DFT results

r²SCAN predicts that CaRuSi3 (Cmmm) has a DOS near EF (about ±0.2 eV) of 0.437 states/eV per atom.
r²SCAN gives InHgPTe (R3m) an average volume per atom of 30.1 Å³/atom.
OFR2 predicts that Sn2PtNiSr (P4/nmm) has a DOS near EF (about ±0.2 eV) of 0.557 states/eV per atom.
r²SCAN predicts that CuAl2 (I4/mmm) has an average volume per atom of 14.2 Å³/atom. As measured, CuAl2 (I4/mcm) has a volume of 14.96 Å³/atom (diffraction).
PET-MAD-S 1.6 (machine-learned potential) predicts that IrCoW2 (Pmma) ((010) biaxial strain, ε = -0.75%) has an average volume per atom of 13.8 Å³/atom.
r²SCAN gives InPdZrMg (F-43m) a lowest Γ-point phonon frequency excluding acoustic modes (imaginary reported as negative) of 70.81 1/cm.
OFR2 predicts that ReCs2F6 (P-3m1) ((0001) biaxial strain, ε = -0.75%) has a max. atomic spin moment ms of 2.505 μB.
WC gives CuIn2 (P-3m1) a DOS near EF (about ±0.2 eV) of 0.387 states/eV per atom.
HSE06+D3 gives COS (R3m) (external pressure of 1 GPa) (remark: without LO-TO splitting) a highest optical phonon frequency at Γ of 2098 1/cm. In the lab, COS (R3m) shows a highest zone-centre phonon of 2004 cm⁻¹ (film, 65 K, infrared transmission at normal incidence).
HSE12s predicts that Ga5Fe2Sr (Immm) (remark: doubtful) has an average volume per atom of 19.5 Å³/atom.
vdW-DF-C09 gives ZrSeTe (P21/m) a DOS near EF (about ±0.4 eV) of 0.216 states/eV per atom.
r²SCAN gives CaPr2Sc2O7 (I4/mmm) (remark: doubtful: it includes the strain energy of another functional's geometry) a ΔHf of -3.60 eV/atom.